Calculated properties

DFT (PBEsol) run on rutile MnO2 finished: mean density of states in a window of roughly ±0.2 eV centred on E_F = 0.244 states/eV per atom, maximum atom-resolved spin moment = 2.159 μ_B [lab value: ordered moment = 2.34 μB (for Mn)]
DFT-LDA run on tin titanium telluride SnTiTe4 [No. 164], at 3 GPa finished: mean density of states in a window of roughly ±0.2 eV centred on E_F = 0.554 states/eV per atom
TPSS run on FeSi [P63/mmc], started as wurtzite finished: mean density of states in a window of roughly ±0.2 eV centred on E_F = 0.886 states/eV per atom, mean magnitude of the group velocity on the Fermi surface = 3.392 10⁵ m/s, spin polarization near the Fermi level = -53.05 %, maximum atom-resolved spin moment = 1.720 μ_B
DFT (PBE) run on NaLiHg2Te2 [P-3m1] finished: mean density of states in a window of roughly ±0.2 eV centred on E_F = 0.426 states/eV per atom
DFT (PBEsol) run on Sn2GePb7 [No. 44] finished: mean density of states in a window of roughly ±0.2 eV centred on E_F = 0.230 states/eV per atom
PBE+D3(BJ) run on CuZn [P4/mmm] finished: mean density of states in a window of roughly ±0.2 eV centred on E_F = 0.250 states/eV per atom, mean magnitude of the group velocity on the Fermi surface = 13.32 10⁵ m/s
DFT (PBEsol) run on TiCoIrAl intermetallic [No. 47] finished: mean density of states in a window of roughly ±0.2 eV centred on E_F = 0.541 states/eV per atom, mean magnitude of the group velocity on the Fermi surface = 3.658 10⁵ m/s
TPSS run on TiCo intermetallic [No. 221] (remark: not the ground state) finished: mean density of states in a window of roughly ±0.2 eV centred on E_F = 0.762 states/eV per atom, mean magnitude of the group velocity on the Fermi surface = 3.869 10⁵ m/s, maximum atom-resolved spin moment = 0.997 μ_B
SCAN run on NbTiSi4 [F222], at 2.5 GPa finished: mean density of states in a window of roughly ±0.2 eV centred on E_F = 0.241 states/eV per atom
rev-vdW-DF2 run on platinum palladium selenide PtPdSe4 [No. 10] finished: mean density of states in a window of roughly ±0.2 eV centred on E_F = 0.362 states/eV per atom
DFT (PBE) run on tungsten rhenium sulfide WReS4, two-dimensional structure, both in-plane lattice constants changed by +1% finished: mean density of states in a window of roughly ±0.2 eV centred on E_F = 0.557 states/eV per atom, strain energy per atom = 1.698 meV per atom, mean normal membrane stress (tension positive) = 0.906 N/m
DFT (PBE) run on NbWS2Te2 [No. 156], +0.5% uniaxial strain parallel to [1-100] finished: mean density of states in a window of roughly ±0.2 eV centred on E_F = 0.630 states/eV per atom
DFT (r2SCAN) run on Ta2Nb4CN2 [No. 5], uniaxial strain ∥ [001]: +1%, transverse dimensions constant finished: mean density of states in a window of roughly ±0.2 eV centred on E_F = 0.308 states/eV per atom, strain energy per atom = 1.908 meV per atom, uniaxial normal stress (compression negative) = 4.636 GPa
BLYP run on CoRh4Al5 intermetallic [No. 83] finished: mean density of states in a window of roughly ±0.2 eV centred on E_F = 0.305 states/eV per atom
DFT (r2SCAN) run on Ge3C [No. 12], (010) plane strained biaxially by +1% finished: mean density of states in a window of roughly ±0.2 eV centred on E_F = 0.049 states/eV per atom, strain energy per atom = 2.551 meV per atom, average in-plane normal stress (+ tensile, − compressive) = 2.387 GPa
DFT (r2SCAN) run on ordered Ta0.6Nb0.4C [No. 8] finished: mean density of states in a window of roughly ±0.2 eV centred on E_F = 0.766 states/eV per atom